Simulation summary

Formula	Space group	System	lab value	Theory	Remark	Result
AlK2F6	No. 164	under an applied pressure of 15 GPa	-	OFR2	-	DOS within ~0.2 eV of EF 1.206 states/eV per atom
Ta3ZrMg5	No. 15	-	-	r2SCAN+SOC	-	DOS within ~0.4 eV of EF 0.547 states/eV per atom
WVS3Se	No. 156	under an applied pressure of 8 GPa	-	r2SCAN+D3(BJ)-ATM	-	atomic volume 16.4 Å³/atom
C9H8INO2S	No. 2	under an applied pressure of 1.5 GPa	C9H8INO2S (P-1) at ambient pressure: volume 12.69 Å³/atom (298 K, diffraction)	rVV10	-	atomic volume 10.9 Å³/atom
Pt2Te	No. 194	-	-	DFT-r2SCAN	-	bulk modulus 162 GPa
HfSHCl	No. 160	-	-	optB86b-vdW	doubtful: it includes the strain energy of another functional's geometry	E_form -1.48 eV per atom
FePt3	I4/mmm	-	FePt3 (Pm-3m): volume 14.42 Å³/atom (diffraction)	BEEF-vdW	not the ground state	atomic volume 15.2 Å³/atom
ordered RbCuS0.5Te0.5	No. 38	-	-	DFT-PBEsol	doubtful	harmonic mean of the directional hole effective masses 0.535 m₀
tungsten diarsenide (WAs2)	No. 12	(100) in-plane biaxial strain of +2.4%	-	TM	-	DOS within ~0.2 eV of EF 0.372 states/eV per atom
BiAu2In	No. 59	-	-	DFT-r2SCAN	-	atomic volume 24.1 Å³/atom
Ga3RhCa4	No. 25	-	-	PET-MAD-S 1.6 (machine-learned potential)	-	bulk modulus 39 GPa
A15 PdV3	-	+1.5% [111] uniaxial strain, lateral dimensions fixed	-	DFT-r2SCAN	-	DOS within ~0.2 eV of EF 1.509 states/eV per atom; strain energy Es 2.862 meV/atom; uniaxial stress (tension positive) 4.392 GPa